Simulation summary

Formula, Symmetry, Case, expt., Theory, Remark, Result
TiVOsSi, F-43m, -, -, GGA-PBE, -, net magnetic moment 0.00 μB/atom
Na4CuNiS4, I222, -, -, r²SCAN, -, largest atomic moment 1.42 μB; magnetisation 0.00 T; lead of parallel spins over the best other order -24 meV per magnetic atom
PaPtSi, P3m1, -, -, r²SCAN, -, density 12.88 g/cm³; energy above competing phases -133 meV/atom; cohesive energy 6.63 eV/atom; states at Fermi level 0.87 per eV per atom
SnLa2Na2Se5, No. 12, -, -, r2SCAN+rVV10, -, computed least direct gap 1.71 eV
AgLiB2O4, No. 1, -, -, r2SCAN+rVV10, -, bulk modulus 66 GPa
VTiCSe, No. 164, -, -, GGA-PBE, -, density 6.10 g/cm³; energy above competing phases 85 meV/atom; cohesive energy 6.10 eV/atom; states at Fermi level 0.43 per eV per atom
As2O3, No. 5, -, As2O3 (P21/c): volume = 16.56 Å³/atom (diffraction), r2SCAN+D4, -, volume 16.8 Å³/atom
TaCa2N3, No. 12, -, -, GGA-PBE, -, computed band gap 0.90 eV
AlCuCs2Br6, No. 5, -, -, GGA-PBE, -, computed band gap 2.95 eV
Co2RbTeO6, No. 149, -, -, r2SCAN+rVV10, -, volume 15.0 Å³/atom
Tm2SeS2, No. 1, -, -, HSE, 4f levels left out, computed least direct gap 3.37 eV
Gd2Rb3O5, No. 6, -, -, r²SCAN, -, computed least direct gap 2.21 eV
MgTa2B6, R-3m, -, -, GGA-PBE, -, volume 9.2 Å³/atom
SrBe4O5, C2/c, -, -, r2SCANh, -, computed least direct gap 5.87 eV; density 3.56 g/cm³; energy above competing phases 26 meV/atom
WVNaO6, No. 2, -, -, r²SCAN, -, formation energy -2.38 eV/atom
HgAgTlSe3, No. 8, -, -, r2SCAN+rVV10, -, volume 28.8 Å³/atom
LaTeI, No. 59, -, -, HSE, -, computed band gap 2.58 eV
RbAs3F10, No. 8, -, -, r²SCAN, -, formation energy -2.38 eV/atom
beta-Ga2Se3, No. 9, -, -, a fit to the RPA's screening (on r2SCAN's bands), -, inverse range of the screening 1.20 Å⁻¹
Ba6Fe3Ge5Po5, R-3m, -, -, r²SCAN, -, formation energy -1.07 eV/atom
Mg2Ag2TeO6, No. 12, -, -, DD-r2SCANH with spin-orbit coupling, -, excess of the least direct gap over the band gap by DD-r2SCANH 0.22 eV
W6TaGe, No. 123, spin-unpolarized, -, r²SCAN, -, density 17.65 g/cm³; cohesive energy 7.34 eV/atom; states at Fermi level 0.47 per eV per atom
ZnK3RbO3, No. 1, -, -, r²SCAN, -, net magnetic moment 0.00 μB/atom
NaZn4As3, R-3m, -, -, r2SCAN+rVV10, -, net magnetic moment 0.00 μB/atom